{"compound": "LaNbPO", "space_group": "P4/nmm", "system": "(100) surface, 6.0 Å film", "method": "HISS", "computed band gap [eV]": 0.00}
{"compound": "strontium telluride", "space_group": "P6_3/mmc", "method": "GLLB-SC", "computed band gap [eV]": 3.70, "measured": "SrTe (Fm-3m): smallest direct gap 3.6 eV (optical spectroscopy)"}
{"compound": "Sn2SiGe3", "space_group": "I-4m2", "system": "(100) surface, 4.2 Å film, hydrogen-capped", "method": "r2SCAN", "computed band gap [eV]": 1.40}
{"compound": "gallium(II) selenide", "space_group": "Fm-3m", "method": "HSE06", "computed band gap [eV]": 0.00, "measured": "GaSe (phase not stated): band gap 2.05 eV (298 K)"}